According to MACE-MPA-0 (machine-learned potential), rhombohedral ZrMoCN (R3m, rhombohedral) has a volume of 11.3 Å³/atom.

At the rev-vdW-DF2 level, CrNbS2Se2 (P2/m) (+2.4% uniaxial strain along [010]) shows a calculated band gap Eg of 0.00 eV.

At the MACE-MPA-0 (machine-learned potential) level, rhombohedral InGaO3 (R3c, rhombohedral) (-1% (10-10) biaxial strain) shows a ΔE vs. the undeformed cell of 1.862 meV atom⁻¹ and an average in-plane stress (tensile positive) of -2.628 GPa.

According to GFN1-xTB (tight binding), β-gallia (-2% (100) biaxial strain) has a ΔE vs. the undeformed cell of 4.506 meV atom⁻¹ and an average in-plane stress (tensile positive) of -3.291 GPa.

At the DFT-PBE level, orthorhombic WRe (Cmmm, orthorhombic) (+2% (100) biaxial strain, out-of-plane dimension fixed) shows an average DOS within approximately ±0.2 eV of the Fermi level of 0.889 states/eV per atom, an average vF of 6.429 10⁵ m/s, a ΔE vs. the undeformed cell of 27.27 meV atom⁻¹ and an average in-plane stress (tensile positive) of 13.10 GPa.

According to rSCAN, trigonal Hf2S2SeTe (P3m1, trigonal) (+2.4% (0001) biaxial strain) (remark: doubtful) has an average DOS within approximately ±0.2 eV of the Fermi level of 0.199 states/eV per atom.

At the PET-OMat-S (machine-learned potential) level, Mn3Zn2Tl (P4/mmm) (remark: without LO-TO splitting) shows a top zone-centre optical mode of 210 cm^-1.

According to WC, LuIn3O6 (Cm) (on the lattice of GaIn3O6) has a calculated direct band gap of 1.547 eV.

At the optB88-vdW level, SrSi2 (I4/mmm) shows a C44 of -10.64 GPa.

According to PBE+SOC, a sheet of SnSSe has an ionization potential (IP) of 6.06 eV.

According to DFT-PBEsol, tetragonal Hg4SeTe3 (P-4m2, tetragonal) has a bulk modulus K of 44 GPa.

At the DFT-PBE level, monoclinic W2MoGe3Si3 (Cm, monoclinic) (uniaxial strain ∥ [001]: +1.5%, transverse dimensions constant) shows an average DOS within approximately ±0.2 eV of the Fermi level of 0.157 states/eV per atom, a ΔE vs. the undeformed cell of 4.122 meV atom⁻¹ and a uniaxial normal stress (compression negative) of 5.763 GPa.

According to DFT-PBE, C15 MgZn2 (-3% (001) biaxial strain) has a volume of 15.7 Å³/atom. In the lab, unstrained MgZn2 (P63/mmc) shows a volume of 16.23 Å³/atom (diffraction).

According to DFT-PBE, rhombohedral InGa2AlO6 (R3, rhombohedral) (-1.5% (0001) biaxial strain, out-of-plane dimension fixed) has a nearest-neighbor distance averaged over all atoms of 1.933 Å, a min. In–1NN distance of 2.080 Å and a maximum distance from In to its first-shell neighbors of 2.278 Å.

According to PBE+D3(BJ), HfPtS2Se2 (Pm) (+4.5% shear strain between [010] and [100]) has a reciprocal of the direction-averaged inverse hole effective mass of 0.588 m_e, a ΔE vs. the undeformed cell of 1.966 meV atom⁻¹ and a shear stress τ of 0.658 GPa.

At the DFT (r2SCAN) level, HfZr3O8 (Pmm2) (+0.5% biaxial strain in the (010) plane) shows a volume of 11.3 Å³/atom.